- FePSe (P2_1/c): r²SCAN theoretical electronic band gap 1.20 eV
- NaMnO2 (C2/c): r²SCAN V/N 10.5 Å3/atom; vs experiment: NaMnO2 (C2/m): volume 10.70 Å³/atom (diffraction)
- YMnO2(BO3) (P3c1): r²SCAN+U V/N 10.9 Å3/atom
- K2Bi3Sc2TiOs3O18 (P3): HSE06 V/N 13.0 Å3/atom